Simulation summary

| Crystal | Space group | Functional | Mean atomic volume [Å3/atom] | experimental value |
|---|---|---|---|---|
| bismuth sulfoiodide (BiSI) | No. 62 | r²SCAN+rVV10 | 34.2 | volume = 29.62 Å³/atom (diffraction) |
| Ca3Cd3H2 | No. 99 | r2SCAN meta-GGA | 21.5 | - |
| NaInGe2O6 | C2/c | HSE06 hybrid DFT | 12.7 | volume = 12.54 Å³/atom (293 K, diffraction) |
| F8Hg2LiTa | No. 15 | HSE06 hybrid DFT | 18.0 | - |
| barium zincate (BaZnO2) | No. 63 | r2SCAN meta-GGA | 15.5 | BaZnO2 (P3121): volume = 17.00 Å³/atom (diffraction) |
| Cs2PdI3Cl3 | R3m | r²SCAN+rVV10 | 35.0 | - |
| rutile-type zirconia | - | r2SCAN meta-GGA | 12.9 | ZrO2 (P21/c): volume = 11.72 Å³/atom (diffraction) |
| scandium oxybromide (ScOBr) | No. 59 | rev-vdW-DF2 | 20.3 | volume = 20.36 Å³/atom (293 K, diffraction) |
| BaNaSe | No. 129 | r2SCAN meta-GGA | 38.6 | - |
| As7Cu3Ge4 | No. 5 | r2SCAN meta-GGA | 21.5 | - |
| AgIn24Rh4Sn4 | No. 83 | r2SCAN meta-GGA | 24.0 | - |
| H2IrLaNi | No. 187 | r2SCAN meta-GGA | 12.6 | - |
| Mg4As2N | I4/mmm | r2SCAN meta-GGA | 16.8 | - |
| NaO3Os | No. 63 | r2SCAN meta-GGA | 11.1 | - |
| ordered LiGa0.5Al0.5O2 | No. 7 | r²SCAN+rVV10 | 10.3 | - |
| FLi2Pd | No. 166 | r2SCAN meta-GGA | 11.0 | - |
| 2H-PbI2 | P-3m1 | r²SCAN+rVV10 | 42.4 | volume = 41.79 Å³/atom (diffraction) |
| beta-NaS | P63/mmc | r²SCAN+rVV10 | 21.4 | NaS (R-3m): volume = 26.23 Å³/atom (diffraction) |
| CMn2SiTh | No. 63 | r2SCAN meta-GGA | 15.7 | - |
| MnAs2O6 | P-31m | r²SCAN+U | 10.5 | - |
| CaPb | P4/mmm | r²SCAN+rVV10 | 28.9 | - |
| Cs2HgI6Pb | No. 87 | r²SCAN+rVV10 | 44.6 | - |
| CdN3NbSr | No. 9 | r2SCAN meta-GGA | 17.0 | - |
| BaBi2Li2 | No. 129 | r2SCAN meta-GGA | 28.4 | - |